Co4MnAlGa2 [P4/mmm]
functional: DFT (PBEsol)
volume: 11 Å³ per atom

Au3InSbBi [P21/m], neutral Bi vacancy, 24-atom cell, from the pure elements
functional: TM
remark: doubtful: it includes the strain energy of another functional's geometry
defect formation energy: 0.8 eV

Sc4STe5(010) [C2/m, no. 12], 7.8 Å thick film
functional: DFT (PBEsol)
ionization potential: 4.7 eV

W6Si3C2N [P2]
functional: DFT (PBEsol)
density of states within about 0.4 eV of the Fermi level: 0.467 states/eV per atom
shear modulus (Hill average): 97.59 GPa
Young's modulus (Hill average): 261.3 GPa
highest zone-centre vibration of the computed cell: 673.1 cm⁻¹
energy of mixing from W2SiN and W2SiC in the Pmm2 structure: -11.36 meV/atom
Poisson's ratio (Hill average): 0.339

L12 CrPt3 [Pm-3m], Al substituting for Pt, 1 in 24
functional: r2SCAN meta-GGA
density of states within about 0.4 eV of the Fermi level: 0.929 states/eV per atom
spin polarisation near the Fermi level: 57.28 %
largest spin moment on one atom: 3.223 μB

tungsten rhodium boride (W3RhB3) [Cmcm, no. 63], neutral boron monovacancy (next to 1 B), supercell size: 42 atoms, reference: pure elements
functional: r2SCAN meta-GGA
defect formation energy: 1.2 eV

kesterite Cu2ZnGeS4 [I-4, no. 82], copper-site gallium (site 1 of 2), 1 out of 8
functional: revTPSS
calculated widest gap near the Fermi level: 0.249 eV
calculated gap between filled and empty levels: 0.000 eV
observed: undoped Cu2ZnGeS4 (I-4): band gap = 2.11 eV (10 K, optical transmission)

UO3 [P212121], (100) surface, 13.0 Å film
functional: HSE06 hybrid DFT
mean distance to the nearest neighbour: 1.881 Å
distance between the film's outermost nuclei: 12.89 Å
shortest distance between two atoms: 1.749 Å

SnSi5C4Ge2 [Pm, no. 6], neutral silicon monovacancy (site 2 of 5), 24-atom host supercell
functional: r2SCAN+SOC
remark: doubtful
density of states within about 0.4 eV of the Fermi level: 0.123 states/eV per atom

Al2B6N5P3 [P3m1, no. 156], phosphorus-site germanium (site 1 of 3), 16.7% Ge-doped
functional: r2SCAN meta-GGA
lattice constant a: 2.952 Å
lattice constant c: 19.92 Å
mean distance from the doped site to its 4 nearest neighbours: 2.045 Å
change in volume per atom: 0.863 %

FePtCu2 intermetallic [I-4m2, no. 119], (100) face, 7.4 Å thick film
functional: SevenNet-0 (machine-learned potential)
surface energy: 1.6 J/m²

Sc2PdAg intermetallic [Fm-3m, no. 225]
functional: r2SCAN meta-GGA
volume: 19 Å³ per atom